Computed values

| Formula | Space group | System | Functional | Atomic volume [Å3/atom] | lab value |
|---|---|---|---|---|---|
| CrMn3Ni2 | Amm2 | (001) biaxial strain, ε = +2.4% | MEAM (force field) | 12.2 | - |
| CdHg2Zn2Se5 | R3m | - | DFT-r2SCAN | 26.6 | - |
| IrGa | R-3m | - | optB88-vdW | 14.8 | IrGa (Pm-3m): volume 13.55 Å³/atom (diffraction) |
| C2Cl4N3Bi | Cmcm | - | r²SCAN+D3(BJ) | 20.4 | - |
| cubic BaVO3 | - | - | DFT-r2SCAN | 12.2 | - |
| RaSrCaFeS6 | F-43m | - | DFT-PBEsol | 22.7 | - |
| NaScSn2O6 | R3 | - | vdW-DF-C09 | 12.4 | - |
| SrAu2Ga2 | Fddd | - | DFT-r2SCAN | 22.8 | - |